crystal  space group  case  functional  remark  result  experiment
Ba4Bi2O  I4mm  -  HSE06  -  calculated band gap 1.13 eV  -
CrRuP  Pnma  at 5 GPa  r²SCAN  -  onset of strong absorption (10 per μm) 0.998 eV; reflectance at 589 nm 54.72 %; refractive index at 589 nm 4.867; extinction coefficient at 589 nm 2.927; refractive index at 193 nm 1.933; extinction coefficient at 193 nm 1.996  -
Mo4CoRh  F-43m  -  TPSS  doubtful: it includes the strain energy of another functional's geometry  formation energy 0.48 eV per atom  -
Sn5SiGe6  P3m1  -2% equibiaxial strain in (0001)  PET-OMAD-S (machine-learned potential)  -  volume 26.5 Å³ per atom  -
cristobalite-type germanium dioxide  P41212  +1.6% equibiaxial strain in (100)  HSE06  -  mean electron effective mass 0.46 electron masses  -
Pd2NiSi2  P3m1  -  PET-OMat-S (machine-learned potential)  -  formation energy -0.14 eV per atom  -
Pt (platinum)  Fm-3m  -  CHGNet 0.3.0 (machine-learned potential)  -  shear modulus (Hill average) 27.40 GPa; Young's modulus (Hill average) 79.15 GPa; elastic constant C11 256.3 GPa; elastic constant C12 226.6 GPa; elastic constant C44 41.22 GPa; Poisson's ratio (Hill average) 0.444  shear modulus = 64 GPa (approximate, depends on sample preparation), Young's modulus = 168 GPa (293 K), C11 = 348.7 GPa (single crystal, 300 K, inelastic X-ray scattering), C12 = 250.7 GPa (single crystal, 300 K), C44 = 76.5 GPa (fcc), Poisson's ratio = 0.39 (298 K)
Ta2SnTe4  Imm2  -  r²SCAN  -  formation energy -0.25 eV per atom  -
Hf3GaN2  Immm  -  HSE06  -  density of states within about 0.2 eV of the Fermi level 0.203 states/eV per atom  -
Ta3MgN  Cmcm  -  MACE-MPA-0 (machine-learned potential)  -  volume 15.7 Å³ per atom  -
LaPdInGa2  Imm2  +4.5% equibiaxial strain in (100)  r²SCAN  -  density of states within about 0.2 eV of the Fermi level 0.538 states/eV per atom; energy relative to the unstrained cell 34.95 meV/atom; mean in-plane stress, positive in tension 5.237 GPa  -
Pt6AgAuZn4  I4/mmm  -  BEEF-vdW  -  density of states within about 0.4 eV of the Fermi level 0.305 states/eV per atom  -